Zn₂Eu₃Ba [P4mm, tetragonal] by r2SCAN meta-GGA → atomic volume 33.8 A^3/atom
ilmenite-type MgGeO3 [R-3], +1.5% biaxial strain in the (10-10) plane by HSE06 hybrid DFT → lattice constant c 13.96 angstrom, mass density 4.874 g cm⁻³, mean NN distance 1.899 angstrom, shortest bond length from Mg to its first coordination sphere 2.025 angstrom, d_max from Mg to its first coordination shell 2.230 angstrom, strain along the (101̄0) plane normal -0.880 % [measured: unstrained MgGeO3 (R-3): a = 4.937, c = 13.741 Å (298 K, X-ray powder diffraction); unstrained MgGeO3 (ilmenite, R-3): density 4.97 g/cm³]
Al4PtNi [P2/m] by r2SCAN-L → electronic density of states near the Fermi level (within about 0.4 eV) 0.339 states/eV per atom
Ga₃In₂P₃Se₃ [Pmm2, orthorhombic] by DFT (PBEsol) → incompressibility 49 GPa
IrY₂Si [Amm2, orthorhombic], -2% uniaxial strain along [001] by r2SCAN+SOC → electronic density of states near the Fermi level (within about 0.2 eV) 0.646 states/eV per atom, average vF 3.223 10⁵ m/s, strain energy 1.722 meV/atom, tension-positive uniaxial stress -1.331 GPa
LaZnSi [P-6m2], +2% biaxial strain in the (0001) plane by DFT-LDA → theoretical energy gap 0.00 eV
ZrAg₂Cl₆ [R3̄, rhombohedral], +2% biaxial strain in the (0001) plane by PET-MAD-S 1.6+D3(BJ) (machine-learned potential) (remark: without LO-TO splitting) → maximum zone-center phonon frequency (no LO-TO splitting) 318 1/cm
AgYTe2 [R3m] by HSE06+D3(BJ) (remark: without LO-TO splitting) → maximum zone-center phonon frequency (no LO-TO splitting) 223 1/cm
FeCo4Mn [P6/mmm], -1.2% uniaxial strain along [0001] by DFT (PBEsol) (remark: doubtful) → theoretical energy gap 0.00 eV
chalcostibite CuSbS₂ [Pnma, orthorhombic], -0.5% biaxial strain in the (001) plane by r2SCAN meta-GGA (remark: without LO-TO splitting) → maximum zone-center phonon frequency (no LO-TO splitting) 343 1/cm [measured: CuSbS2 (orthorhombic chalcostibite, Pnma): highest zone-centre phonon 332 cm⁻¹ (film, Raman spectroscopy)]
TaAlPb₂O₆ [R3̄, rhombohedral] by DFT (PBEsol) (remark: without LO-TO splitting) → maximum zone-center phonon frequency (no LO-TO splitting) 822 1/cm
GaAuSe₂ [I4̄2d, tetragonal] by HSE06 hybrid DFT (remark: doubtful: the gap is so narrow that the bands may be inverted) → average electron effective mass 0.04 m_e
RuMn₃Sc₂Si₄ [C222, orthorhombic] by DFT-LDA → magnetization M 0.66 μB per atom
SnPb₂MgTe₂S₂ [P2/m, monoclinic] by DFT (PBEsol) → polycrystalline shear modulus in the Voigt-Reuss-Hill approximation 26.87 GPa, E_Hill 68.84 GPa, highest Γ-point phonon frequency of the simulation cell 240.2 1/cm, VRH Poisson's ratio 0.281, longitudinal sound speed in the polycrystalline material 3.640 km s⁻¹, transverse elastic wave velocity in the polycrystal 2.009 km s⁻¹
PdFeSc₂ [P4/mmm, tetragonal] by r2SCAN meta-GGA → a-axis lattice constant 3.190 angstrom, lattice constant c 6.389 angstrom, mass density 6.440 g cm⁻³, mean NN distance 2.731 angstrom, average distance from Sc to its 13 nearest neighbors 2.911 angstrom
Rb2TaSBr5 [I4mm] by PET-OMat-S+D3(BJ) (machine-learned potential) → atomic volume 31.8 A^3/atom
Co₄IrMn [F4̄3m, cubic] by r2SCAN meta-GGA → frequency of the lowest Γ-point optical mode (negative values denote imaginary frequencies) 115.2 1/cm
ZrAg [P3̄m1, trigonal] by r2SCAN meta-GGA → mass density 8.158 g cm⁻³, mean NN distance 2.969 angstrom, a-axis lattice constant 3.052 angstrom, lattice constant c 10.04 angstrom, average distance from the Ag site to its 12 nearest neighbors 3.011 angstrom
In₃AgLa₂ [P3m1, trigonal], at 4.5 GPa by r2SCAN meta-GGA → electronic density of states near the Fermi level (within about 0.2 eV) 0.163 states/eV per atom
Pb3ZnS4 [P4/mmm] by HSE06 hybrid DFT → theoretical minimum direct band gap 0.778 eV, reciprocal of the direction-averaged inverse hole effective mass 0.160 m_e, polycrystalline shear modulus in the Voigt-Reuss-Hill approximation 25.27 GPa, E_Hill 64.59 GPa, single-crystal elastic constant C11 91.07 GPa, single-crystal elastic constant C12 47.24 GPa
In₂O₃ [Pnnm, orthorhombic] by DFT (PBEsol) → incompressibility 113 GPa [measured: In2O3 (Ia-3): bulk modulus 184 GPa (powder, synchrotron XRD in diamond anvil cell at room temperature)]
SnFe₆Ge [P4/mmm, tetragonal] by HSE06 hybrid DFT → magnetization M 2.19 μB per atom
AgZn₃Ba₄Ge₄ [I4̄2m, tetragonal] by MS2 → electronic density of states near the Fermi level (within about 0.4 eV) 0.351 states/eV per atom
RbCsGeBr₄ [I4mm, tetragonal], +2% biaxial strain in the (110) plane, other dimensions held by DFT-LDA → theoretical energy gap 1.25 eV
zinc-blende HgSe [F4̄3m, cubic] by DFT (PBEsol) → highest Γ-point phonon frequency of the simulation cell 166.2 1/cm
NiCuBi2 [P-3m1] by HISS → Debye temperature from elastic constants 217.3 K
CaSrO₄ [C2, monoclinic] by HSE06+BSE → electron–hole binding energy of the lowest direct excitonic state 2.908 eV, first bright exciton energy EX 4.718 eV, refractive index n at 589 nm with electron-hole interaction 1.813
TiBaP₂O₈ [P3̄m1, trigonal] by r2SCAN+D3(BJ)-ATM → formation energy per atom -2.98 eV per atom
TaC₂ [P6/mmm, hexagonal] by HSE06 hybrid DFT → formation energy per atom 1.46 eV per atom
GaNbO4 [I-4], on the lattice of GaVO4 by HSE06 hybrid DFT → theoretical minimum direct band gap 6.604 eV
InBaSb [P3m1, trigonal] by PET-MAD-S 1.6 (machine-learned potential) → formation energy per atom -0.85 eV per atom
KRbIn2As2O [Cm] by WC → atomic volume 26.7 A^3/atom